DFT results

At the r2SCAN level, CoCuPd₈ in Cmmm (at 6 GPa) (remark: without LO-TO splitting) shows an ω_max(Γ) of 252 cm⁻¹.
At the PET-OMAD-S (machine-learned potential) level, CoSi₂ in I4/mcm (at 3 GPa) (remark: without LO-TO splitting) shows an ω_max(Γ) of 436 cm⁻¹.
At the PBEsol level, NbTaAl in Imma (remark: without LO-TO splitting) shows an ω_max(Γ) of 505 cm⁻¹.
At the PBEsol level, Ba₃Ca in P6̄m2 (remark: without LO-TO splitting) shows an ω_max(Γ) of 113 cm⁻¹.
According to r2SCAN, Be3Hg2ZnSe6 in P3m1 (remark: without LO-TO splitting) has an ω_max(Γ) of 557 cm⁻¹.
According to SevenNet-0 (machine-learned potential), In₄NPAs₂ in R3m (remark: without LO-TO splitting) has an ω_max(Γ) of 459 cm⁻¹.
According to r²SCAN+rVV10, Hf2S2SeTe in P3m1 (on the lattice of Ti2S2SeTe) (remark: without LO-TO splitting) has an ω_max(Γ) of 351 cm⁻¹.
At the PET-MAD-S 1.6 (machine-learned potential) level, chalcopyrite ZnSnAs₂ (+1% biaxial strain in the (001) plane, other dimensions held) (remark: without LO-TO splitting) shows an ω_max(Γ) of 228 cm⁻¹.
In experiments on WSi2 (I4/mmm), the highest zone-centre phonon is 450 cm⁻¹ (film, Raman scattering). At the PBEsol level, hexagonal WSi₂ in P6₂22 (+1% uniaxial strain along [1-100]) (remark: without LO-TO splitting) shows an ω_max(Γ) of 421 cm⁻¹.
At the r2SCAN level, Au₂AgSn₃In₂ in P4̄m2 (remark: without LO-TO splitting) shows an ω_max(Γ) of 117 cm⁻¹.
According to PBEsol, LuZr₄ in I4/m (remark: without LO-TO splitting) has an ω_max(Γ) of 152 cm⁻¹.
At the r2SCAN level, Fe₂C in I4/mcm (remark: without LO-TO splitting) shows an ω_max(Γ) of 458 cm⁻¹.
At the r2SCAN level, Na₃TeF in Pm3̄m (-2.4% biaxial strain in the (001) plane) (remark: without LO-TO splitting) shows an ω_max(Γ) of 292 cm⁻¹.
According to PBEsol, Ba3Ti2O7 in Fmm2 (at 7.5 GPa) (remark: without LO-TO splitting) has an ω_max(Γ) of 649 cm⁻¹.
At the Stillinger-Weber (force field) level, Zn₆S₂Se₃Te in P3m1 (remark: without LO-TO splitting) shows an ω_max(Γ) of 430 cm⁻¹.
According to PBEsol, YScO₄ in Cm (at 6 GPa) (remark: without LO-TO splitting) has an ω_max(Γ) of 926 cm⁻¹.
At the r2SCAN level, B19 WIr in Pmma (-0.75% biaxial strain in the (010) plane) (remark: without LO-TO splitting) shows an ω_max(Γ) of 193 cm⁻¹.
According to PBEsol, Sr₃CaN₂F₂ in R3̄m (remark: without LO-TO splitting) has an ω_max(Γ) of 469 cm⁻¹.
At the SevenNet-l3i5 (machine-learned potential) level, Ca₂IrPtN₂ in Pmmm (remark: without LO-TO splitting) shows an ω_max(Γ) of 827 cm⁻¹.
According to GFN1-xTB (tight binding), InGa₅As₆ in P31m (remark: without LO-TO splitting) has an ω_max(Γ) of 243 cm⁻¹.
According to r2SCAN, NaAgF6 in R-3 (+2% uniaxial strain along [1-100], other dimensions held) (remark: without LO-TO splitting) has an ω_max(Γ) of 635 cm⁻¹.
At the PBEsol level, BaCa₃Zn₂ in P4mm (remark: without LO-TO splitting) shows an ω_max(Γ) of 172 cm⁻¹.
According to SevenNet-l3i5 (machine-learned potential), HfOs₄Pt in F4̄3m (remark: without LO-TO splitting) has an ω_max(Γ) of 270 cm⁻¹.
According to HSE06, CdAuSn in F4̄3m (remark: without LO-TO splitting) has an ω_max(Γ) of 121 cm⁻¹.
At the PET-OMat-S (machine-learned potential) level, NbRhCo₄ in F4̄3m (remark: without LO-TO splitting) shows an ω_max(Γ) of 357 cm⁻¹.
At the CHGNet 0.3.0 (machine-learned potential) level, CoSn₂ in I4/mcm (+3% uniaxial strain along [110]) (remark: without LO-TO splitting) shows an ω_max(Γ) of 127 cm⁻¹.
At the EAM (force field) level, ZrTiAu in I4mm (remark: doubtful: it relaxed to a cell whose proportions differ from the given one's by over 8%; without LO-TO splitting) shows an ω_max(Γ) of 208 cm⁻¹.
At the PET-OMat-S+D3(BJ) (machine-learned potential) level, KNaPb₂Br₆ in R3 (remark: without LO-TO splitting) shows an ω_max(Γ) of 146 cm⁻¹.
According to PBEsol, TaAgNiCu in I4̄m2 (remark: without LO-TO splitting) has an ω_max(Γ) of 219 cm⁻¹.
At the HSE06 level, TiWGe in I4mm (remark: without LO-TO splitting) shows an ω_max(Γ) of 299 cm⁻¹.
According to PBEsol, LaInSeS in Pm (remark: without LO-TO splitting) has an ω_max(Γ) of 204 cm⁻¹.
According to SevenNet-l3i5 (machine-learned potential), Ru₄Zn₂GaGe in P4/mmm (remark: without LO-TO splitting) has an ω_max(Γ) of 222 cm⁻¹.